PET-MAD-S 1.6 (machine-learned potential) predicts that As1 Au1 Sr2 [R3m, No. 160] (remark: without LO-TO splitting) has an ω_max(Γ) of 159 cm-1.
PBEsol predicts that CaMg2Sb2 [P-3m1] (+1.5% uniaxial strain along [11-20]) has an atomic volume of 28.1 Å^3/atom. In the lab, unstrained CaMg2Sb2 (P-3m1) shows a volume of 28.51 Å³/atom (diffraction).
r2SCAN predicts that Cu3 Hg1 Ti4 [I4/mmm, No. 139] has a ρ of 8.006 g/cm3, a mean nearest-neighbor separation of 2.745 Å, an a-axis lattice constant of 5.490 Å, a cell parameter along the c axis of 8.020 Å, an average bond length from Hg to its 12 closest atoms of 2.775 Å and an average bond length from Cu to its 12 closest atoms of 2.775 Å.
AM05 gives V3 Zn1 [P4/mmm, No. 123] (remark: without LO-TO splitting) an ω_max(Γ) of 313 cm-1.
r²SCAN+D3(BJ) gives As2 S1 Te2 [R-3m, No. 166] (remark: doubtful) a harmonic average of the effective mass of holes over crystal directions of 0.293 m_0.
HSE06 predicts that Cu2HfP2 [P-3m1] (at 8 GPa) has a density of electronic states g(E) within roughly 0.2 eV on either side of the Fermi level of 0.078 states/eV per atom.
optB88-vdW predicts that Pd1 Sb1 Sr1 [P6_3/mmc, No. 194] has an E_form of -0.93 eV per atom.
rev-vdW-DF2 predicts that ordered TiS0.5Se1.5 [Pm, No. 6] (remark: doubtful: it includes the strain energy of another functional's geometry) has an E_form of -1.22 eV per atom.